At the PBEsol+DMFT level, neutral Zn_{Cr} in Cr4AgZnS8 in I-4m2 (28-atom cell) shows a largest persistent d-electron local moment in the paramagnet of 2.996 μB and a largest unscreened (instantaneous) d-shell local moment of 3.243 μB.

According to r2SCAN+D3(BJ)-ATM+SOC, La2Ir4SbAs3 in P-4m2 has a DOS near E_F (about ±0.4 eV) of 0.485 states/eV per atom.

At the r2SCAN+rVV10 level, Ni6Cu3Sn2Sb (10-10) in P-3m1 (3.6 Å film) shows a DOS near E_F (about ±0.2 eV) of 0.622 states/eV per atom.

According to PBEsol, neutral V_{In} in CsK2InCl6 in R3 (40-atom cell, from the pure elements) has a ΔE_f of 7.0 eV.

At the r2SCAN+D3(BJ) level, AsP in P21/m shows an average spacing between neighboring layers of 4.506 angstrom.

According to r2SCAN, Hf2CN (100) in P4/nmm (4.8 Å film) has a DOS near E_F (about ±0.2 eV) of 0.477 states/eV per atom.

At the r2SCAN+D3(BJ)-ATM+SOC level, P substituting for N in Ba2IrAgN in P4/mmm (1 in 6) shows a DOS near E_F (about ±0.4 eV) of 0.381 states/eV per atom.

In the lab, undoped ZnCN2 (I-42d) shows a band gap of 4.32 eV (indirect gap). At the HSE06 level, Ga substituting for Zn in ZnCN2 in I-42d (1 in 12) shows a computed largest eigenvalue gap in the neighborhood of the Fermi level of 2.681 eV, a computed occupied-unoccupied gap of 1.391 eV, a cell spin magnetic moment of 1 μB and a maximum local spin moment of 0.208 μB.

At the SevenNet-l3i5 (machine-learned potential) level, neutral V_{F} in KCdCO3F in P-6c2 (42-atom cell, from the pure elements) shows a ΔE_f of 3.9 eV.

At the HLE17 level, the (001) surface of AgAl3 in P4/nmm (15.8 Å film) shows a work function of 5.3 eV.

At the r2SCAN level, neutral v_{C} (site 3 of 5) in Ta3TiVC5 in R3m (40-atom cell, from the pure elements) shows a ΔE_f of 1.1 eV.

At the HSE06 level, the (100) surface of Ti2Ru in I4/mmm (6.1 Å film) shows a work function of 3.5 eV.

According to HSE06, Nb_{Ta} in TaIr in P4/mmm (6.25% Nb) has a DOS near E_F (about ±0.4 eV) of 0.599 states/eV per atom.

At the r2SCAN level, CaLaAgSe3 in P21/m shows a mean atomic volume of 27 Å³/atom.

According to PBEsol, Sc3Rh in Pnma has a DOS near E_F (about ±0.4 eV) of 1.039 states/eV per atom.

According to r2SCAN, Zr_{Ti} (next to 12 Mn and 4 Ti) in Ti3Mn8Ga in P3m1 (1 in 9) has a ΔE_sub of 0.5 eV.

At the HSE12s level, Mn2CoS3O3 in Cm shows a computed band gap of 0.0 eV.

According to r2SCAN+rVV10, the (010) surface of ZrCuGa in Pnma (6.2 Å film) has a surface energy per unit area of 2.2 J m-2.

According to r2SCAN+D3(BJ), a neutral Se vacancy (site 9 of 9) in Hf4TaSSe9 in P1 (30-atom cell, from the pure elements) has a ΔE_f of 3.4 eV.

According to PBEsol+DMFT, MgAgAs-type ErNiSb (110) (4.4 Å film) has a largest persistent d-electron local moment in the paramagnet of 0.043 μB and a largest unscreened (instantaneous) d-shell local moment of 0.959 μB.

According to HSEsol, IrSn4 (100) in P4/nbm (12.7 Å film) has a work function of 4.3 eV.

At the r2SCAN level, GaFeN2 in P-4m2 shows a density of 6.018 g cm⁻³, an average nearest-neighbor distance of 1.882 angstrom, an average nearest-neighbor distance around Ga (CN = 4) of 1.947 angstrom and an average nearest-neighbor distance around Fe (CN = 4) of 1.861 angstrom.

At the PET-OMAD-S (machine-learned potential) level, HgGaSbTe in R3m shows a B_0 of 43 GPa.

At the PET-OMAD-S (machine-learned potential) level, TaNbI6Br2 in C2 (remark: doubtful: it includes the strain energy of another functional's geometry) shows an E_f of -0.7 eV/atom.

According to mBEEF, InAl3P4 (010) in Cm (5.9 Å film) has an electron affinity χ of 4.4 eV.

At the HSE06 level, Y2Pt4InGa (10-10) in P-3m1 (3.8 Å film) shows a computed band gap of 0.0 eV.

At the LDA level, Be substituting for Pt in L12 Pt3Sn in Pm-3m (4.17% Be) shows a DOS near E_F (about ±0.4 eV) of 0.329 states/eV per atom.

According to PBEsol, SrCa3Zn (010) in Cm (8.2 Å film) has a DOS near E_F (about ±0.2 eV) of 1.367 states/eV per atom.

At the PBEsol level, Cd substituting for Ga in Gd3GaO in C222 (1 in 6) shows a lattice parameter a of 6.661 angstrom, a lattice parameter b of 6.662 angstrom, a cell parameter along the c axis of 4.710 angstrom, a ⟨d⟩ from the doped site to its 12 NNs of 3.359 angstrom and a change in cell volume per atom of 0.844 %.

At the OFR2 level, a neutral Ta-on-Na antisite in NaBi2TaO6 in R3 (40-atom cell) shows a cell spin magnetic moment of 2 μB and a maximum local spin moment of 0.758 μB.

According to PBEsol, the (100) surface of U2Co2Sn in P4/mbm (3.6 Å film) has a surface energy per unit area of 2.0 J m-2.

At the r2SCAN level, Cl substituting for Se in Ti5Se4 in I4/m (1 in 12) shows a ΔE_sub of 0.7 eV.